Within r2SCAN meta-GGA, LaYRhAl4Si2 (I4mm) is found to have a mean atomic volume of 19.6 Å³/atom. Within r2SCAN meta-GGA, gadolinium vanadium boride (GdVB4) (P6/mmm) is found to have a mean atomic volume of 9.8 Å³/atom. Within r2SCAN+rVV10, copper platinum molybdenum sulfide (CuPtMo2S6) (C2221) is found to have a mean atomic volume of 17.4 Å³/atom. Within r2SCAN+rVV10, Zn2Sb2S5 (Pc) is found to have a mean atomic volume of 23.0 Å³/atom. rock-salt lithium fluoride was studied in r2SCAN+rVV10, where its mean atomic volume equals 7.8 Å³/atom. Measurements on it find a volume of 8.17 Å³/atom (diffraction). strontium nickel oxide (Sr2NiO4) (Fd-3m) was studied in r2SCAN meta-GGA, where its mean atomic volume equals 15.2 Å³/atom. Zn2PN3 (Cc) was studied in r2SCAN meta-GGA, where its mean atomic volume equals 10.4 Å³/atom. MgMn2SbN (P4/mmm) was studied in r2SCAN meta-GGA, where its mean atomic volume equals 15.5 Å³/atom. Within HSE06 hybrid DFT, thallium titanium oxide (Tl2TiO5) (Pnma) is found to have a mean atomic volume of 12.7 Å³/atom. zinc indium tin antimonide (ZnIn2SnSb4) (I-4) was studied in r2SCAN+rVV10, where its mean atomic volume equals 32.8 Å³/atom. sodium ruthenium oxide (NaRuO3) (R-3) was studied in r2SCAN meta-GGA, where its mean atomic volume equals 12.3 Å³/atom. Within r2SCAN meta-GGA, intermetallic Lu2Co15Ru2 (Cm) is found to have a mean atomic volume of 12.7 Å³/atom.